Calculated properties

1. SiGe in Pmma, +2.4% biaxial strain in the (100) plane: Tersoff (force field) strain energy E$_s$ 13.54 meV per atom, average in-plane normal stress (+ tensile, − compressive) 4.092 GPa
2. Ga3N2P in Amm2: r²SCAN+rVV10 (remark: doubtful: it includes the strain energy of another functional's geometry) formation enthalpy -0.05 eV atom⁻¹
3. willemite-II Si$_3$N$_4$, (111) in-plane biaxial strain of -0.5%: GFN1-xTB (tight binding) strain energy E$_s$ 0.711 meV per atom, average in-plane normal stress (+ tensile, − compressive) -2.203 GPa
4. Mo2SSe3 in P-6m2: PBE+D3(BJ) volume 19.1 Å³/atom
5. orthorhombic In$_2$GaP$_2$Sb in Imm2, no. 44: PET-OMat-S (machine-learned potential) bulk elastic modulus 53 GPa
6. trigonal HfSiCSn in P3m1, no. 156, cell parameters taken from GeSiCSn: r²SCAN+rVV10+SOC D(E) averaged from about 0.4 eV below to about 0.4 eV above E$_F$ 0.453 states/eV per atom
7. monoclinic La$_4$TeS$_3$O$_4$ in Cm, no. 8, (100) in-plane biaxial strain of +1%: HSE06 calculated electronic band gap 1.61 eV
8. orthorhombic LuRe$_2$SiC in Cmcm, no. 63, cell parameters taken from LaRe$_2$SiC: GGA-PBEsol D(E) averaged from about 0.2 eV below to about 0.2 eV above E$_F$ 0.482 states/eV per atom
9. HfTaV4N6 in P3m1, -1.6% biaxial strain in the (10-10) plane: SevenNet-0 (machine-learned potential) strain energy E$_s$ -2.977 meV per atom, average in-plane normal stress (+ tensile, − compressive) -2.133 GPa
10. AuBr, 2D slab, +1.5% in-plane uniaxial strain perpendicular to the shortest lattice vector: HSEsol calculated minimum direct band gap 2.997 eV
11. cubic Li$_2$AgPd in Fm-3m, no. 225: r²SCAN D(E) averaged from about 0.2 eV below to about 0.2 eV above E$_F$ 0.228 states/eV per atom
12. rhombohedral CeZr in R-3m, no. 166, (0001) biaxial strain, ε$_∥$ = +1.5%, ε$_⊥$ = 0: RPBE D(E) averaged from about 0.2 eV below to about 0.2 eV above E$_F$ 2.360 states/eV per atom, mean magnitude of the group velocity on the Fermi surface 2.677 10⁵ m/s
13. scheelite-type ZrGeO$_4$: GGA-PBE bulk elastic modulus 202 GPa [experiment: bulk modulus 238 GPa]
14. orthorhombic In$_3$AlNSb$_3$ in Pmm2, no. 25: AM05 D(E) averaged from about 0.2 eV below to about 0.2 eV above E$_F$ 0.214 states/eV per atom
15. monoclinic ordered Y$_3$Sc$_{0.5}$Ga$_{0.5}$N$_4$ in P2/m, no. 10, (001) in-plane biaxial strain of -1.2%: GGA-PBEsol calculated electronic band gap 0.24 eV
16. VN in P63mc, at 9 GPa: MACE-MPA-0 (machine-learned potential) volume 10.1 Å³/atom [experiment: VN (Fm-3m) at ambient pressure: volume 8.77 Å³/atom (diffraction)]
17. Ge2PbC3 in P3m1, -2.25% uniaxial strain along [0001]: LDA volume 13.3 Å³/atom
18. orthorhombic AlB$_7$P$_8$ in Pmm2, no. 25: HSE06@PBE calculated minimum direct band gap 1.187 eV
19. Cu2O in Pn-3m, +3% uniaxial strain along [111]: GW (G0W0@PBE) calculated electronic band gap 0.99 eV [experiment: unstrained Cu2O (Pn-3m): band gap 2.0 eV (0 K)]
20. NaCl-type YAs: revTPSS D(E) averaged from about 0.2 eV below to about 0.2 eV above E$_F$ 0.112 states/eV per atom
21. monoclinic Zn$_3$WN$_4$ in Pm, no. 6: MACE-MPA-0 (machine-learned potential) volume 12.8 Å³/atom
22. rhombohedral Al$_3$V$_3$As$_8$ in R3, no. 146: GGA-PBE magnetic moment per atom 0.57 μB per atom
23. tetragonal YSc$_2$InN$_4$ in P4mm, no. 99, (001) in-plane biaxial strain of -0.75%: GW (G0W0@PBE) calculated electronic band gap 1.14 eV
24. cubic RuCu$_2$Al in F-43m, no. 216: SevenNet-0 (machine-learned potential) G$_{Hill}$ 32.79 GPa, Young's modulus E in the Hill approximation 92.33 GPa, c$_{11}$ 185.4 GPa, c$_{12}$ 157.7 GPa, c$_{44}$ 57.69 GPa, polycrystalline Poisson's ratio ν (Hill average) 0.408